According to PBEsol, Zr2Zn2Ag2InAl (space group P-4m2) has a volume of 17.6 Å³ per atom.
At the r2SCAN+rVV10 level, Li2HgBr4 (space group I-42m) (at 0.5 GPa) shows a volume of 27.1 Å³ per atom.
According to HSE06, PtSe (space group R3m) has a volume of 18.9 Å³ per atom.
According to r2SCAN, MgCuAl4 (space group C2/m) has a volume of 16.0 Å³ per atom.
According to HSE06, Al3BN2P2 (space group P3m1) has a volume of 13.1 Å³ per atom.
According to r2SCAN, In3GaAlSb5 (space group Imm2) has a volume of 32.7 Å³ per atom.
At the PBEsol level, Zn4O3S (space group I-42m) (at 12 GPa) shows a volume of 12.3 Å³ per atom.
At the PET-OMat-S (machine-learned potential) level, Zn3MoN4 (space group Pmn21) (-3% biaxial strain in the (001) plane) shows a volume of 12.0 Å³ per atom. When unstrained Zn3MoN4 (Pmn21) is measured, the volume is 12.33 Å³/atom (295 K, diffraction).
At the SevenNet-l3i5+D3(BJ) (machine-learned potential) level, ZnBiI (space group Cmcm) (remark: doubtful: it relaxed to a cell whose proportions differ from the given one's by over 8%) shows a volume of 35.1 Å³ per atom.
At the r2SCAN level, ZnAl2GeO6 (space group R3) shows a volume of 9.1 Å³ per atom.
According to HSE06, K2CdSiS3Te (space group Cm) has a volume of 29.0 Å³ per atom.
According to optB86b-vdW, CoSi (space group Pnma) (+1% uniaxial strain along [010]) has a volume of 11.6 Å³ per atom.